LuFrTe$_{2}$ (No. 194)
functional: r2SCAN+SOC
electron effective mass: 0.44 m_e

CuPN$_{2}$ (No. 122), -0.8% biaxial strain in the (110) plane
functional: r2SCAN
average volume per atom: 9.5 Å3/atom

delta-Ni$_{2}$Al$_{3}$, -1% uniaxial strain along [11-20]
functional: HSE06
average volume per atom: 13.4 Å3/atom

MoTiN (No. 129)
functional: HISS
incompressibility: 295 GPa

BaCdPt2Ga (I-4m2)
functional: AM05
average volume per atom: 22.0 Å3/atom

L12 PbPt$_{3}$ (No. 221)
functional: OFR2
average volume per atom: 16.9 Å3/atom
measured: volume 16.71 Å³/atom (diffraction)

silicon carbide (No. 156), -1.5% uniaxial strain along [11-20]
functional: PBEsol+D3(BJ)
calculated VBM–CBM gap: 1.69 eV
measured: unstrained SiC (6H, P63mc): band gap 2.9 eV (300 K, indirect)

B$_{5}$N$_{4}$As (No. 82), on the lattice of B5N4P
functional: r2SCAN
nearest-neighbor distance averaged over all atoms: 1.614 angstrom
average nearest-neighbor distance at the 4-coordinate As site: 1.890 angstrom

Al$_{2}$InSc$_{4}$N$_{7}$ (No. 160)
functional: PET-MAD-S 1.6 (machine-learned potential)
average volume per atom: 10.6 Å3/atom

Sc6Co2NiPt3 (I4mm)
functional: PET-OMat-S (machine-learned potential)
formation energy per atom: -0.81 eV atom⁻¹

Sr2SSe (R-3m)
functional: PBEsol
density ρ: 4.226 g/cm³
nearest-neighbor distance averaged over all atoms: 3.024 angstrom
cell length a: 4.299 angstrom
unit-cell parameter c: 21.09 angstrom
average nearest-neighbor distance at the 6-coordinate Sr site: 3.041 angstrom

Sc$_{2}$LaH$_{3}$At$_{6}$ (No. 8), on the lattice of LaSc2F3At6
functional: r2SCAN+D3(BJ)
lowest zone-center optical phonon frequency (negative if imaginary): -98.31 1/cm